Simulation summary

1. ZrTaV4 in I2_12_12_1, orthorhombic: HSE06 (remark: doubtful: it includes the strain energy of another functional's geometry) relative energy vs. Pmma ordering -2.402 meV per atom
2. Ga2Sb2Se3Te3 in P2/m: rVV10 lowest zone-centre optic mode frequency (negative when imaginary) -51.31 1/cm
3. MgS in Cmcm: mBEEF electron effective mass 0.55 mₑ
4. Nb2MnTe4 in C2/m, monoclinic, ferromagnetic alignment: WC computed VBM–CBM gap 0.00 eV
5. Cu3Mo13 in Amm2, orthorhombic, lattice fixed to that of Ti3Mo13: r2SCAN avg. NN distance rNN 2.682 Å, average distance from the Cu site to its 14 nearest neighbors 2.909 Å
6. FeCoMn in Pnma, orthorhombic, under uniaxial strain of +2% in the [010] direction: MACE-MPA-0 (machine-learned potential) V/N 10.9 A^3/atom
7. IrNi3Cu6Al2 in P3m1, trigonal: HSE06 N(E) within ~0.4 eV of EF 0.287 states/eV per atom
8. K2LiAs in Cmcm, orthorhombic: PET-MAD-S 1.6 (machine-learned potential) Voigt–Reuss–Hill shear modulus 8.80 GPa, Young's modulus E in the Hill approximation 22.77 GPa, ν (Hill average) 0.293, polycrystalline longitudinal sound velocity 3.704 km s⁻¹, transverse elastic wave velocity in the polycrystal 2.003 km s⁻¹, Debye characteristic temperature from elastic data 213.5 K
9. Al6Se5S in P3m1, at 0.5 GPa: HSE06+D3 computed VBM–CBM gap 1.96 eV
10. layered perovskite LaLiTiO4, 9 GPa: r2SCAN computed VBM–CBM gap 3.25 eV
11. Mn2Zr2CSn2 in I4/mmm, tetragonal: SevenNet-l3i5 (machine-learned potential) (remark: doubtful: the cell is unstable against strain in DFT) elastic tensor component C44 22.05 GPa, ν (Hill average) 0.381, polycrystalline longitudinal sound velocity 4.982 km s⁻¹, transverse elastic wave velocity in the polycrystal 2.187 km s⁻¹, Debye characteristic temperature from elastic data 284.9 K
12. Ni3Si4 in C2/m, monoclinic: PBEsol V/N 12.4 A^3/atom
13. Ta2W6NbCr in Amm2: HSEsol N(E) within ~0.2 eV of EF 0.388 states/eV per atom
14. TiMo2TaTe8 in Pmm2: vdW-DF2 N(E) within ~0.4 eV of EF 0.656 states/eV per atom
15. MgNi2Ga in Fm-3m, cubic: RPA@r²SCAN E_f -0.33 eV atom⁻¹
16. GeTiO3 in Amm2, orthorhombic: LDA reciprocal of the direction-averaged inverse hole effective mass 0.688 mₑ
17. Cu4Ni2SiGeO10 in Cm, +2.25% uniaxial strain along [001]: PBEsol (remark: doubtful) V/N 11.4 A^3/atom
18. Pb2SiO4 in Pnma, orthorhombic, 2.5 GPa: DD-RSH-CAM computed VBM–CBM gap 4.96 eV
19. lithium niobite (LiNbO2), under uniaxial strain of -1.2% in the [11-20] direction: SevenNet-0 (machine-learned potential) V/N 9.9 A^3/atom; vs experiment: unstrained LiNbO2 (P63/mmc): volume 9.66 Å³/atom (diffraction)
20. Pb4Cd2O4BrCl3 in P1, triclinic, -0.75% biaxial strain parallel to (010): LDA electron effective mass 0.44 mₑ
21. cubic BAs in F-43m: WC electron effective mass 0.28 mₑ
22. Fe2CoPd8 in C2/m, monoclinic: SevenNet-l3i5 (machine-learned potential) Voigt–Reuss–Hill shear modulus 50.71 GPa, Young's modulus E in the Hill approximation 136.5 GPa, ν (Hill average) 0.346, polycrystalline longitudinal sound velocity 4.492 km s⁻¹, transverse elastic wave velocity in the polycrystal 2.179 km s⁻¹, Debye characteristic temperature from elastic data 299.4 K
23. Ti6AlPb in P-6m2, hexagonal: PET-OMAD-S (machine-learned potential) lowest zone-centre optic mode frequency (negative when imaginary) 69.70 1/cm
24. Ti2Ru2CoCuAl2 in P-4m2, tetragonal, P-4m2-type order, 67% pairs of dissimilar atoms: r²SCAN+rVV10 V/N 13.2 A^3/atom